Computed values

tetragonal AgCsF$_{3}$ (space group I4/mcm)
functional: PBEsol
cell volume per atom: 17 Å³/atom
measured: volume 17.94 Å³/atom (diffraction)

Ta$_{2}$PdS$_{3}$Se$_{3}$, two-dimensional (2D) nanosheet
functional: PBE
density of states within about 0.4 eV of the Fermi energy: 0.176 states/eV per atom

trigonal HgCdS$_{2}$ (space group P3m1), As$_{\mathrm{S}}$ center (next to 1 Cd and 3 Hg), site fraction 1/18
functional: PET-OMat-S (machine-learned potential)
ΔE$_{sub}$: 1.2 eV

TaVN2 (space group P-6)
functional: PBE
density of states within about 0.4 eV of the Fermi energy: 0.244 states/eV per atom